Simulation summary

Within GLLB-SC, orthorhombic CaBr2 (-1% [010] uniaxial strain) is found to have a conduction-band effective mass of 0.36 mₑ.
VSeTe (space group P-3m1) was studied in r2SCAN+rVV10 (remark: doubtful), where its density of states within about 0.2 eV of the Fermi energy equals 0.131 states/eV per atom and its spin polarization near EF equals -36.61 %.
IrCo (space group R-3m) (+1.6% [11-20] uniaxial strain) was studied in AM05 (remark: not the ground state), where its V/N equals 12 A^3/atom.
Mg7V (space group I4/mmm) (biaxially strained by -1.2% in the (110) plane) was studied in PET-OMat-S (machine-learned potential) (remark: doubtful), where its V/N equals 21 A^3/atom.
Within DFT-PBE, hcp Ru (space group P63/mmc) (remark: without LO-TO splitting) is found to have a maximum zone-center phonon frequency (no LO-TO splitting) of 252 cm⁻¹.
Within PBE+D3(BJ), ReSTe (space group P-3m1) is found to have a V/N of 20 A^3/atom. Measurements on ReSTe (F-43m) find a volume of 21.11 Å³/atom (296 K, diffraction).
Within MACE-MPA-0 (machine-learned potential), ferroelectric LiNbO3 (space group R3c) is found to have an energy relative to the C2/m phase of -46.37 meV atom⁻¹.
Hf3S4Se2 (space group P-3m1) (biaxially strained by +1.5% in the (0001) plane) was studied in SevenNet-0+D3(BJ) (machine-learned potential), where its V/N equals 23 A^3/atom.
cubic Na3Bi was studied in DFT (r2SCAN), where its calculated bandgap energy equals 0.3 eV. When Na3Bi (bilayer (two triple layers), (001) oriented, P63/mmc) is measured, the band gap is 0.41 eV (few layers, film, 2 layers, 5 K, scanning tunnelling spectroscopy).
TiSiC2 (space group P6_3mc) (using the ZrSiC2 cell parameters) was studied in DFT-PBEsol, where its mean distance to the closest neighbouring atom equals 1.994 Å and its average Ti-site bond length (4 nearest neighbors) equals 2.090 Å.
CsAuCuCl3 (space group Ama2) (+1.6% strain along [100], no Poisson relaxation) was studied in DFT-PBE, where its energy difference ΔE with respect to the unstrained lattice equals 0.342 meV atom⁻¹ and its uniaxial stress σ (positive in tension) equals 0.212 GPa.
2H-WTe2 (space group P63/mmc) was studied in LDA+SOC, where its V/N equals 24 A^3/atom.
Within DFT-PBE, InN (space group P-6m2) is found to have a mass per unit volume of 7.877 g/cc, a mean distance to the closest neighbouring atom of 2.391 Å, an a-axis lattice constant of 3.262 Å, a cell parameter along the c axis of 2.947 Å and a shortest interatomic distance involving In of 2.391 Å. In the lab, InN (P63mc) shows a density of 6.8 g/cm³ (298 K).
An ultrathin sheet of ordered CrI0.5Br2.5 (both in-plane lattice constants changed by -2%) was studied in DFT-PBEsol (remark: doubtful), where its electron affinity χ equals 4.6 eV.
ZrTa2N3 (space group C2/m) (-0.75% [001] uniaxial strain) was studied in DFT-PBE, where its distance from tantalum to the furthest atom in its first coordination sphere equals 2.257 Å and its mean ε_trans equals 0.237 %.
Within DFT-PBE, an ultrathin sheet of AlN is found to have a mean distance to the closest neighbouring atom of 1.807 Å, a z_max − z_min of the atomic positions of 0.000 Å, an a-axis lattice constant of 3.130 Å and an average Al-site bond length (3 nearest neighbors) of 1.807 Å.
Within PET-OMat-S (machine-learned potential), palladinite (PdO) is found to have a bulk elastic modulus of 158 GPa.
Within DFT (r2SCAN), RuO2 (space group I4_1/amd) is found to have a V/N of 12 A^3/atom. Experimentally, RuO2 (P42/mnm) has a volume of 10.45 Å³/atom (diffraction).
WMo3SeTe7 (space group Pm) (-0.5% [100] uniaxial strain) was studied in PBE+D3(BJ), where its a-axis lattice constant equals 6.207 Å, its unit-cell edge length b equals 3.453 Å, its cell parameter along the c axis equals 13.34 Å, its mass per unit volume equals 8.397 g/cc, its mean distance to the closest neighbouring atom equals 2.707 Å and its min. Se–1NN distance equals 2.631 Å.
W3ZrGeSi7 (space group I4mm) was studied in DFT (r2SCAN), where its density of states within about 0.4 eV of the Fermi energy equals 0.257 states/eV per atom.
Within rVV10, TaWCN (space group Cm) (remark: doubtful: it includes the strain energy of another functional's geometry) is found to have a formation energy per atom of -0.6 eV/atom.
Within DFT-PBE, Mg3Al2N4 (space group C2/c) is found to have a calculated bandgap energy of 2.7 eV.
Within MACE-MPA-0 (machine-learned potential), Ta3Al3C5 (space group P6_3/mmc) (-0.5% [1-100] uniaxial strain) is found to have a V/N of 11 A^3/atom.
Within MACE-MPA-0 (machine-learned potential), HfZr2N3 (space group I4/mmm) is found to have a C44 of 104.0 GPa, a Poisson's ratio (Hill) of 0.288, a polycrystalline longitudinal sound velocity of 6.807 km s⁻¹, a polycrystalline transverse sound velocity of 3.714 km s⁻¹ and a θD from the mean sound velocity of 537.9 K.
Within DFT-PBE, YRe2SiC (space group Cmcm) (biaxially strained by -2% in the (001) plane) is found to have an a-axis lattice constant of 3.873 Å, a unit-cell edge length b of 10.71 Å, a cell parameter along the c axis of 7.419 Å, a mass per unit volume of 10.82 g/cc, a mean distance to the closest neighbouring atom of 2.200 Å and a min. Si–1NN distance of 2.483 Å.
Within DFT-PBEsol, MgGeN2 (space group P3m1) (biaxially strained by +2% in the (0001) plane) is found to have a V/N of 12 A^3/atom.
Within DFT (LDA), CaFCl (space group F-43m) is found to have a static dielectric constant of 14.
Within DFT-PBE, ordered CuS0.5Se0.5 (space group P3m1) (pressure: 5 GPa) is found to have a density of states within about 0.4 eV of the Fermi energy of 0.318 states/eV per atom.
RuMoN2 (space group P-3m1) was studied in rSCAN, where its V/N equals 10 A^3/atom.
WReO6 (space group I4/mmm) was studied in DFT-PBEsol (remark: doubtful: the k-mesh, or the interpolation on it, may be too coarse), where its density of states within about 0.4 eV of the Fermi energy equals 0.148 states/eV per atom.
Within DFT-PBEsol, SiO2 (space group P6_322) (biaxially strained by +2.4% in the (0001) plane) is found to have a V/N of 17 A^3/atom. In experiments on unstrained SiO2 (P3221), the volume is 12.55 Å³/atom (diffraction).
2H-WSe2 was studied in r2SCAN+rVV10, where its calculated bandgap energy equals 1.0 eV. Experimentally, WSe2 (P63/mmc) has a band gap of 1.23 eV.